{"compound": "orthorhombic Mg2(BO3)(OH)", "space_group": "Pnma", "system": "(031)-oriented surface", "method": "r2SCAN+rVV10", "remark": "may be polar", "surface formation energy [J/m2]": 1.29}
{"compound": "Mn4H3", "space_group": "P-42m", "method": "r2SCAN", "bulk modulus [GPa]": 80}
{"compound": "Sn2SiO4", "space_group": "P42/mbc", "method": "r2SCAN+rVV10", "heat of formation [eV/atom]": -2.00}
{"compound": "Tl(NO3)3", "space_group": "R-3c", "method": "HSE06", "magnetic moment [μB per atom]": 0.00}
{"compound": "Ca2CuZnSn2", "space_group": "P3m1", "method": "r2SCAN", "heat of formation [eV/atom]": -0.52}
{"compound": "orthorhombic La2GeTe4", "space_group": "Pnma", "method": "r2SCAN+rVV10", "theoretical energy gap [eV]": 0.59}
{"compound": "tetragonal MgAl4Sb5", "space_group": "I-4", "method": "r2SCAN", "mean atomic volume [A^3/atom]": 30.2}
{"compound": "AuAl", "space_group": "Pnma", "method": "r2SCAN", "mean atomic volume [A^3/atom]": 17.3}
{"compound": "monoclinic Y2Sc2ZrP3", "space_group": "C2/m", "method": "r2SCAN+rVV10", "remark": "the magnetic order is undecided", "largest atom-resolved magnetic moment [μB]": 0.40, "saturation magnetization [T]": 0.00, "magnitude of the spin polarization at the Fermi level [%]": 0.00, "energetic preference for ferromagnetism over the lowest-lying alternative ordering [meV per magnetic atom]": -0.6}
{"compound": "LaCu2InO5", "space_group": "Pnma", "method": "r2SCAN", "heat of formation [eV/atom]": -1.84}
{"compound": "tetragonal YFeB", "space_group": "P4/nmm", "method": "r2SCAN", "remark": "the magnetic order is undecided", "magnetic moment [μB per atom]": 0.54}
{"compound": "Au2TaF3", "space_group": "C2/c", "system": "no spin", "method": "r2SCAN", "theoretical energy gap [eV]": 0.00}
{"compound": "hexagonal Y4C2SBrCl", "space_group": "P6_3mc", "method": "HSE06", "theoretical energy gap [eV]": 1.13}
{"compound": "monoclinic CuHg(SeO3)2", "space_group": "P2_1/c", "system": "(100)-oriented surface", "method": "r2SCAN", "E_vac − E_VBM [eV]": 6.40}
{"compound": "Mg3Al2Sb2", "space_group": "R-3m", "method": "r2SCAN+rVV10", "mean atomic volume [A^3/atom]": 23.2}
{"compound": "tetragonal Cu5GaO3S", "space_group": "I4/mmm", "method": "r2SCAN+rVV10", "magnetic moment [μB per atom]": 0.00}
{"compound": "hexagonal Ca6Cu5PS7", "space_group": "P6_3/mmc", "method": "r2SCAN", "mean atomic volume [A^3/atom]": 19.4}
{"compound": "NbC", "space_group": "P63/mmc", "system": "no spin", "method": "r2SCAN", "shear modulus G [GPa]": 204, "modulus of elasticity in tension [GPa]": 502, "observed": "NbC (Fm-3m): shear modulus = 198 GPa (room-temperature experiment of Brown et al. 1966), Young's modulus = 580 GPa"}
{"compound": "GaHfN", "space_group": "Pm", "method": "r2SCAN", "heat of formation [eV/atom]": -1.22}
{"compound": "rhombohedral SrZr(BO3)2", "space_group": "R-3", "method": "r2SCAN", "bulk modulus [GPa]": 110}
{"compound": "trigonal TiO2", "space_group": "P-3m1", "method": "r2SCAN+U", "magnetic moment [μB per atom]": 0.00}
{"compound": "monoclinic Cs3YBi2Se6", "space_group": "C2/m", "system": "light: 520, lifetime: 1, gap: HSE06, bands: semilocal", "method": "HSE06, with r2SCAN's spin-orbit correction", "theoretical absorber band gap in the cell [eV]": 1.84}
{"compound": "BaPd3Si5", "space_group": "P21/m", "method": "r2SCAN", "mean atomic volume [A^3/atom]": 19.4}
{"compound": "monoclinic Fe11O16", "space_group": "Cc", "method": "r2SCAN+U", "altermagnetic (AM) stabilisation energy ΔE = min(E_non-AM) − min(E_AM) [meV per magnetic atom]": -45.6}